Q: What does PBEsol+D3(BJ) give for MgZnO2 in C2/m (+2% uniaxial strain along [010])?
A: The computed band gap is 1.85 eV.
Experiment gives MgZnO2 (alloy, P63mc) a band gap of 4.5 eV (film).

Q: What does GGA-PBEsol give for a two-dimensional structure of ReWS₄?
A: The work function is 4.36 eV.